First-principles data

formula	space group	measured	functional	volume per atom [Å3/atom]
TlCaBrCl₂	Cmcm	-	r2SCAN+rVV10	28.8
TbHg₃	P6₃/mmc	-	r²SCAN	23.4
LaRhCuZn	R3m	-	r²SCAN	19.6
Zn₂GaV₃O₁₁	P1̄	-	r²SCAN	12.0
V₆SnGe	Amm2	-	r²SCAN	14.5
Tl₅ScSe₄	C2/m	-	r2SCAN+rVV10	29.2
KSn	I4₁/acd	volume 37.93 Å³/atom (295 K, diffraction)	r²SCAN	38.3
BaHgSn₂Br₈	P1̄	-	r2SCAN+rVV10	35.9
Cs₂NaBP₂	C2/m	-	r2SCAN+rVV10	31.2
Nb5Ga13	Cmmm	volume 15.99 Å³/atom (diffraction)	r²SCAN	15.9
CuPuBr₆	C2/m	-	r2SCAN+U+rVV10	30.4
Hf₆Al₇	R3̄m	-	r²SCAN	18.2
LiHf₂S₄	C2/m	-	r²SCAN	20.1
ScNb₂Fe₉	R3̄m	-	r²SCAN	13.6
NaCaTiCl₆	C2/c	-	r2SCAN+U+rVV10	25.0
BaPt₂Sb₂	C2/m	-	r²SCAN	24.4